First-principles data

With PBE0, we obtain for CaZr$_{2}$F$_{10}$ (space group No. 12) an atomic volume of 17.9 Å3/atom.
Calculations on CsBrF$_{4}$ (space group No. 140) with hybrid DFT (HSE06) yield an atomic volume of 23.3 Å3/atom.
Calculations on Pd$_{3}$Sb (space group No. 139) with DFT (r2SCAN) yield an atomic volume of 16.2 Å3/atom.
With DFT (r2SCAN), we obtain for Rb$_{3}$LaCl$_{6}$ (space group No. 225) an atomic volume of 40.0 Å3/atom.
With r2SCAN+rVV10, we obtain for RbNaO (space group Pnma) an atomic volume of 17.2 Å3/atom.
With r2SCAN+U, we obtain for LiNi$_{2}$MnO$_{4}$ (space group No. 13) an atomic volume of 9.0 Å3/atom.
Calculations on rokühnite (FeCl$_{2}$·2H$_{2}$O) with r2SCAN+rVV10 yield an atomic volume of 11.9 Å3/atom. Experiment gives it a volume of 12.57 Å³/atom (diffraction).
With HSEsol, we obtain for Al2AsP (space group Pmc21) an atomic volume of 21.4 Å3/atom.
With rev-vdW-DF2, we obtain for GaTeSe$_{5}$Cl$_{3}$ (space group No. 8) an atomic volume of 36.3 Å3/atom.
With DFT (r2SCAN), we obtain for LuAg$_{2}$In (space group No. 225) an atomic volume of 20.2 Å3/atom.
Calculations on KCrVF6 (space group I-4m2) with r2SCAN+U yield an atomic volume of 14.7 Å3/atom.
With DFT (r2SCAN), we obtain for Lu$_{3}$O$_{4}$I (space group No. 166) an atomic volume of 16.4 Å3/atom.
With DFT (PBE), we obtain for TiV (space group No. 129) an atomic volume of 15.4 Å3/atom.
With DFT (PBE), we obtain for Hf$_{2}$FeCoSb$_{2}$ (space group No. 115) an atomic volume of 18.9 Å3/atom.
With DFT (r2SCAN), we obtain for In$_{2}$Cr$_{6}$Se$_{5}$S$_{7}$ (space group No. 44) an atomic volume of 21.6 Å3/atom.
With DFT (r2SCAN), we obtain for NbW$_{8}$Cr (space group No. 123) an atomic volume of 15.7 Å3/atom.
Calculations on NO$_{2}$Br (space group No. 62) with r2SCAN+rVV10 yield an atomic volume of 18.8 Å3/atom.
Calculations on LiCaBi (space group No. 62) with DFT (r2SCAN) yield an atomic volume of 26.1 Å3/atom.
With DFT (r2SCAN), we obtain for MgTi$_{3}$C$_{2}$ (space group No. 194) an atomic volume of 13.7 Å3/atom.
Calculations on Li$_{5}$GeN$_{3}$ (space group No. 9) with DFT (r2SCAN) yield an atomic volume of 9.1 Å3/atom.
With r2SCAN+U, we obtain for MnGaAlO$_{4}$ (space group No. 74) an atomic volume of 10.2 Å3/atom.
Calculations on Cs2AgAuCl6 (space group C2221) with r2SCAN+rVV10 yield an atomic volume of 30.2 Å3/atom. In experiments on Cs2AgAuCl6 (Fm-3m), the volume is 28.53 Å³/atom (diffraction).
With DFT (r2SCAN), we obtain for K$_{4}$PbO$_{3}$ (space group No. 9) (spin polarization neglected) an atomic volume of 23.0 Å3/atom. In experiments on K4PbO3 (Pbca), the volume is 21.81 Å³/atom (diffraction).
Calculations on Tm$_{2}$In (space group No. 65) with DFT (r2SCAN) yield an atomic volume of 26.9 Å3/atom. Experimentally, Tm2In (P63/mmc) has a volume of 26.58 Å³/atom (diffraction).